Computed values

* güggenite (MgCu2O3), (100) slab, 4.1 Å film: DFT (PBE) (remark: doubtful) CBM depth below vacuum 5.1 eV
* Mg4CdSe5(11-20) slab (R3m), 4.3 Å film: LAK CBM depth below vacuum 3.3 eV
* lithium aluminum oxide(001) slab (P41212), 7.8 Å film: PW91 CBM depth below vacuum 2.6 eV
* BiSb3Te6 (Pm), atomically thin sheet, 1 layer: HSEsol CBM depth below vacuum 4.2 eV
* LiGaS2 (Pna21), (010) surface, 3.9 Å film: PBE0@PBE CBM depth below vacuum 2.7 eV
* SrZnPF(100) slab (P4/nmm), 4.0 Å film: DFT (PBE) CBM depth below vacuum 3.2 eV
* InAlAsSb(11-20) slab (R3m), 8.8 Å film: DFT-LDA CBM depth below vacuum 4.3 eV
* CaMg2I6, V_Mg× center in a sheet, 27-atom cell: DFT (PBE) (remark: doubtful) CBM depth below vacuum 4.5 eV
* AlTaO4, (001) film, about 10 Å thick, with Te for the outermost O: SCAN CBM depth below vacuum 4.3 eV
* α-HGaO2(010) slab, 7.4 Å film: DFT (PBE) CBM depth below vacuum 4.1 eV
* CuPt-ordered InGaSb2(11-20) slab, 4.4 Å film: DFT-LDA CBM depth below vacuum 4.0 eV
* Ga2PAs (P3m1), (11-20) surface, 7.9 Å film: HSE06@PBE CBM depth below vacuum 3.5 eV
* zinc blende SiGe(110) slab, 9.8 Å film, hydrogen-capped: DFT (PBE) CBM depth below vacuum 3.4 eV
* Bi2Sb2Se3Te3 (C2/m), sheet, 1 layer: PBE+D4 CBM depth below vacuum 4.5 eV
* r-boron nitride, atomically thin sheet, 1 layer: DFT-LDA CBM depth below vacuum 1.5 eV; vs lab value: BN (cubic, F-43m): electron affinity = -0.3 eV
* zinc-blende CdSe (F-43m), (110) surface, 4.3 Å film: PBE0@PBE CBM depth below vacuum 3.2 eV; vs lab value: CdSe (wurtzite, P63mc): electron affinity = 4.95 eV (300 K)
* Sc5InN6(100) slab (C2/m), 9.5 Å film: DFT (PBEsol) CBM depth below vacuum 3.0 eV
* SnGe2SeTe2(010) slab (Cm), 8.3 Å film: DFT-LDA CBM depth below vacuum 4.1 eV
* sudovikovite (platinum diselenide), atomically thin sheet, 1 layer: DFT-LDA CBM depth below vacuum 4.6 eV
* zinc iodide, Se_I center in a sheet, 1 in 24: HSE06 hybrid DFT CBM depth below vacuum 5.1 eV
* InBi, (110) film, about 10 Å thick, with As for the outermost Bi: PW91 CBM depth below vacuum 4.5 eV
* 3C-SiC (F-43m), (110) surface, 7.7 Å film, hydrogen-capped: r²SCAN+D3(BJ) CBM depth below vacuum 2.9 eV
* Gd2O2Se (P-3m1), (10-11) surface, 12.0 Å film: DFT (PBEsol) CBM depth below vacuum 1.9 eV
* PbGeS3 (P21/c), atomically thin sheet, 2 layers: rev-vdW-DF2 CBM depth below vacuum 4.2 eV
* bismuth selenoiodide(010) slab (Pnma), 8.4 Å film: r2SCAN meta-GGA CBM depth below vacuum 4.1 eV; vs lab value: BiSeI (Pnma): electron affinity = 4.1 eV (film, UPS ionisation energy minus the measured optical gap)
* In2Sb4Se6Te3, atomically thin sheet: HSE06@PBE CBM depth below vacuum 5.0 eV
* In2SeS (P21/m), atomically thin sheet, 1 layer: PBE+D3(BJ) CBM depth below vacuum 3.7 eV
* ZrSiC2(11-20) slab (P63mc), 8.2 Å film: revPBE CBM depth below vacuum 2.4 eV
* Ba3In2O6(101) slab (I4/mmm), 4.1 Å film: DFT (PBEsol) CBM depth below vacuum 3.2 eV
* MgZn2S2Se(11-20) slab (P3m1), 3.9 Å film: PBE0@PBE CBM depth below vacuum 2.6 eV
* Ag2ClBr(11-20) slab (R-3m), 3.9 Å film: HSE06@PBE CBM depth below vacuum 4.1 eV
* MoSSe, atomically thin sheet: DFT-LDA CBM depth below vacuum 4.4 eV